First-principles data

SiO<sub>2</sub> (R32, No. 155) | HSE06@PBE | calculated min. direct gap: 7.384 eV; vs experiment: SiO2 (P42/mnm): optical gap = 8.75 eV (single crystal, 290 K, optical absorption threshold)
Rb<sub>2</sub>PbO<sub>3</sub> (Cmcm, No. 63), uniaxial strain ∥ [100]: +1.6%, transverse dimensions constant | HSE06@PBE | calculated min. direct gap: 2.755 eV
SbGaN<sub>2</sub> (P3m1, No. 156) | HSE | calculated min. direct gap: 1.173 eV
MgZnSe2 (R3m) | GGA-PBEsol | calculated min. direct gap: 1.563 eV